DFT results

## orthorhombic Rh₅Si₃ (Pbam, No. 55)
MACE-MPA-0 (machine-learned potential) results
volume per atom: 13.5 Å³ per atom

## monoclinic Ni₄Zr₃Si₂Ge₂ (Cm, No. 8)
MACE-MPA-0 (machine-learned potential) results
volume per atom: 14.9 Å³ per atom

## orthorhombic CSn₃ (Pmmn, No. 59)
GGA-PBEsol results
volume per atom: 24.5 Å³ per atom

## monoclinic In₄Pt₂Rh (C2/m, No. 12)
r2SCAN meta-GGA results
volume per atom: 20.8 Å³ per atom

## tetragonal AlLuH₄F₂ (I4/mmm, No. 139)
PBEsol+D3(BJ) results
volume per atom: 13.8 Å³ per atom

## tetragonal NiNb₂ (P4/nmm, No. 129)
GGA-PBEsol results
volume per atom: 15.2 Å³ per atom

## orthorhombic TaTi₂Ge₆ (C222, No. 21)
r2SCAN meta-GGA results
volume per atom: 15.8 Å³ per atom

## trigonal P₂WO₈ (P3̄m1, No. 164)
r2SCAN+rVV10 results
volume per atom: 11.7 Å³ per atom

## trigonal BiInAu (P3m1, No. 156)
r2SCAN meta-GGA results
volume per atom: 26.4 Å³ per atom

## monoclinic Al₃In₂P₅ (C2, No. 5)
GGA-PBEsol results
volume per atom: 22.2 Å³ per atom

## orthorhombic Ga₂PSb (Pmn2₁, No. 31)
vdW-DF2 results
volume per atom: 27.4 Å³ per atom

## monoclinic SnIrTe₄ (C2/m, No. 12)
GGA-PBEsol results
volume per atom: 27.1 Å³ per atom

## monoclinic V₂Cu₆S₄TeSe₃ (Cm, No. 8)
GGA-PBEsol results
volume per atom: 20.3 Å³ per atom

## orthorhombic AuAg₆ (Fmmm, No. 69)
EAM (force field) results
volume per atom: 17.0 Å³ per atom

## RaWF6 (R-3m)
PET-MAD-S 1.6 (machine-learned potential) results
volume per atom: 15.7 Å³ per atom

## tetragonal strontium zirconate
HSE06 hybrid DFT results
volume per atom: 13.9 Å³ per atom
measured: SrZrO3 (Pnma): volume 13.79 Å³/atom (diffraction)

## rhombohedral CoBaF₆ (R3̄m, No. 166)
GGA-PBEsol results
remark: doubtful
volume per atom: 13.3 Å³ per atom

## trigonal InAlW₂O₈ (P3̄m1, No. 164)
HSE06 hybrid DFT results
volume per atom: 17.7 Å³ per atom

## V2MoNi (P4/mmm)
GGA-PBEsol results
volume per atom: 12.9 Å³ per atom

## monoclinic Zn₂AgCu₃Si₂Te₈ (C2, No. 5)
GGA-PBEsol results
volume per atom: 26.8 Å³ per atom

## rhombohedral MoNb₂HfO₆ (R3, No. 146)
r2SCAN meta-GGA results
volume per atom: 11.7 Å³ per atom

## Cs5CuSb2 (R-3m)
HSE06 hybrid DFT results
volume per atom: 45.5 Å³ per atom

## triclinic GaAlZn₂Ag₂Te₆ (P1, No. 1)
HSE06 hybrid DFT results
volume per atom: 30.3 Å³ per atom

## monoclinic Al₂Ni₃Co₃Nb₄ (Pm, No. 6)
MACE-MPA-0 (machine-learned potential) results
volume per atom: 13.4 Å³ per atom